Calculated properties

## trigonal GaIn3Se3S in P3m1, No. 156
rVV10 results
volume: 28.7 Å³ per atom

## monoclinic VNbTaN3 in Pm, No. 6, biaxial ε_∥ = -2.4%, (100) plane
MACE-MPA-0 (machine-learned potential) results
volume: 10.0 Å³ per atom

## orthorhombic Zn3CTe in Pmmm, No. 47, P = 8 GPa
DFT-LDA results
volume: 15.2 Å³ per atom

## orthorhombic Hf5W3Si6Ge2 in Pmm2, No. 25
GGA-PBEsol results
volume: 16.6 Å³ per atom

## cubic VSmO3 in Pm-3m, No. 221
PET-OMat-S (machine-learned potential) results
volume: 12.0 Å³ per atom
experiment: volume 11.77 Å³/atom (diffraction)

## HfZr2TiO8 in P-42m
PET-OMAD-S (machine-learned potential) results
volume: 10.7 Å³ per atom

## FeCo6Ni5 in P3m1
GGA-PBE results
volume: 10.9 Å³ per atom

## rhombohedral Ti3Cu2TeP6O24 in R3, No. 146, biaxial ε_∥ = +1.5%, (0001) plane
r²SCAN results
volume: 12.9 Å³ per atom

## tetragonal ZnSn2MgO4 in P4mm, No. 99
rev-vdW-DF2 results
volume: 17.6 Å³ per atom

## Ni3SO6 in R3, spins alternating (10-10) planes
GGA-PBE results
volume: 9.6 Å³ per atom

## hexagonal ScInAsI in P-6m2, No. 187
rev-vdW-DF2 results
volume: 32.2 Å³ per atom

## rhombohedral cesium hexafluorobromate in R-3, No. 148, uniaxial strain ε = -0.75% along [0001]
GGA-PBEsol results
volume: 18.2 Å³ per atom
experiment: unstrained CsBrF6 (R-3): volume 17.48 Å³/atom (diffraction)

## tetragonal Ru2LaKO6 in P4/mmm, No. 123, biaxial ε_∥ = -2%, (100) plane
GGA-PBEsol results
volume: 11.6 Å³ per atom

## Al4PAs3 in P-43m
GGA-PBEsol results
volume: 22.3 Å³ per atom

## cubic PbHfSr2O6 in Fm-3m, No. 225, P = 5 GPa
GGA-PBEsol results
volume: 14.0 Å³ per atom

## orthorhombic Mo5Ta3 in Pmmm, No. 47, biaxial ε_∥ = +3%, (010) plane
r²SCAN results
volume: 17.0 Å³ per atom

## cubic InLiRbCsCl6 in F-43m, No. 216
DFT-LDA results
volume: 24.3 Å³ per atom

## monoclinic AlIn7P2As6 in Pm, No. 6, P = 2 GPa
GGA-PBE results
volume: 27.0 Å³ per atom

## tetragonal In2PAs in P-4m2, No. 115
GFN1-xTB (tight binding) results
volume: 27.3 Å³ per atom

## trigonal C5Si7 in P3m1, No. 156
MEAM (force field) results
volume: 11.7 Å³ per atom

## L12 InLa3 in Pm-3m, No. 221, biaxial ε_∥ = -1%, (110) plane
GGA-PBE results
volume: 32.3 Å³ per atom
experiment: unstrained InLa3 (Pm-3m): volume 32.88 Å³/atom (diffraction)

## BaMg2Bi2 in P-3m1
PET-OMat-S (machine-learned potential) results
volume: 35.2 Å³ per atom
experiment: volume 33.63 Å³/atom (diffraction)

## Cs2TeI6 in Fm-3m
MACE-MPA-0+D3(BJ) (machine-learned potential) results
volume: 45.3 Å³ per atom

## Mg3SbBi in P3m1, +0.8% biaxial strain in the (0001) plane
MACE-MPA-0 (machine-learned potential) results
volume: 28.3 Å³ per atom